Simulation summary

Q: What does r2SCAN+rVV10 give for NaH2SO4(HSO4) (P1)?
A: The ΔE_f is -1.43 eV/atom.

Task: estimate the r2SCAN fit to orders, mean field result for monoclinic KCr5Te6Se2 (C2/m, no. 12).
Answer: Curie temperature T_C in the mean-field approximation (energy-mapping method) 402 K

Q: What does vdW-DF-cx give for monoclinic Sb2TeS (P21/m, no. 11)?
A: The calculated band gap is 0.00 eV.

Task: estimate the HSE06 hybrid DFT result for monoclinic PdSeS (Cc, no. 9).
Answer: calculated direct band gap 1.94 eV
In experiments on PdSeS (alloy, Pbca), the band gap is 0.65 eV.

Q: What does r2SCAN meta-GGA give for monoclinic Cs2Li3CrTe4 (P21/m, no. 11)?
A: The largest atomic magnetic moment is 3.28 μB, the magnetic polarization J is 0.11 T and the energy of the lowest non-ferromagnetic order relative to the ferromagnetic state is 0.0 meV per magnetic atom.

Q: What does r2SCAN+rVV10 give for tetragonal Rb2PtBr5 (P4/mmm, no. 123)?
A: The mean atomic volume is 34.3 Å3/atom.

Q: What does r2SCAN meta-GGA give for tetragonal copper aluminum oxide (I-4m2, no. 119)?
A: The net magnetization is 0.00 Bohr magnetons per atom.

Q: What does DFT (PBE) give for cubic zirconium dodecaboride (Fm-3m, no. 225)?
A: The ΔE_f is -0.22 eV/atom.